## stage-1 RbC$_8$
vdW-DF3-opt2 results
longitudinal elastic wave velocity: 8.82 km/s
shear wave velocity: 5.29 km/s
Debye temp.: 351 K
observed: Debye temperature = 361.9 K (calorimetric, low-temperature calorimetry)

## chalcopyrite CuInS2 (space group I-42d)
optB88-vdW results
longitudinal elastic wave velocity: 4.61 km/s
shear wave velocity: 2.28 km/s
Debye temp.: 269 K
observed: Debye temperature = 273 K (chalcopyrite, low-temperature limit, T to 0 K)

## 1T-NiTe$_2$
AM05 results
longitudinal elastic wave velocity: 3.56 km/s
shear wave velocity: 1.96 km/s
Debye temp.: 227 K

## PtHg$_2$ (space group P4/mmm)
DFT (r2SCAN) results
longitudinal elastic wave velocity: 3.05 km/s
shear wave velocity: 1.38 km/s
Debye temp.: 161 K
observed: Debye temperature = 167 K (tetragonal, from two-phase Hg63Pt37 sample, Mössbauer recoil-free fraction)

## Mn3Sn (space group P63/mmc)
PBE+D3 results
longitudinal elastic wave velocity: 4.97 km/s
shear wave velocity: 2.67 km/s
Debye temp.: 365 K

## AlB2-type TaB2 (space group P6/mmm)
DFT (PBEsol) results
longitudinal elastic wave velocity: 6.96 km/s
shear wave velocity: 4.13 km/s
Debye temp.: 652 K
observed: Debye temperature = 452 K (calorimetric, low temperature, acoustic modes only convention, low-temperature heat capacity)

## CaMgSi (space group Pnma)
OFR2 results
longitudinal elastic wave velocity: 7.04 km/s
shear wave velocity: 4.38 km/s
Debye temp.: 509 K

## Co3CeB2 (space group P6/mmm)
optB88-vdW results
longitudinal elastic wave velocity: 6.49 km/s
shear wave velocity: 3.60 km/s
Debye temp.: 534 K
observed: Debye temperature = 278 K (calorimetric, specific heat)

## sylvite (KCl)
revTPSS results
longitudinal elastic wave velocity: 3.82 km/s
shear wave velocity: 2.18 km/s
Debye temp.: 222 K
observed: longitudinal speed of sound = 3.929 km/s (rock salt, single crystal, 298 K, Hill average of single-crystal elastic constants, ultrasonic pulse), transverse speed of sound = 2.182 km/s (rock salt, 298 K, Hill average from single-crystal elastic constants, ultrasonic pulse), Debye temperature = 230 K (approximate)

## LaPd2As2 (space group I4/mmm)
DFT (r2SCAN) results
longitudinal elastic wave velocity: 4.45 km/s
shear wave velocity: 2.20 km/s
Debye temp.: 271 K
observed: Debye temperature = 261 K (calorimetric, low-temperature specific heat)

## α-Sm (space group R$\bar{3}$m)
optB86b-vdW results
longitudinal elastic wave velocity: 3.04 km/s
shear wave velocity: 1.75 km/s
Debye temp.: 181 K
observed: longitudinal speed of sound = 2.875 km/s (293 K), transverse speed of sound = 1.618 km/s (293 K), Debye temperature = 147 K (calorimetric)

## Nb$_2$CAs MAX phase
optB86b-vdW results
longitudinal elastic wave velocity: 6.94 km/s
shear wave velocity: 3.98 km/s
Debye temp.: 539 K
observed: Debye temperature = 520 K (211 MAX phase, calorimetric)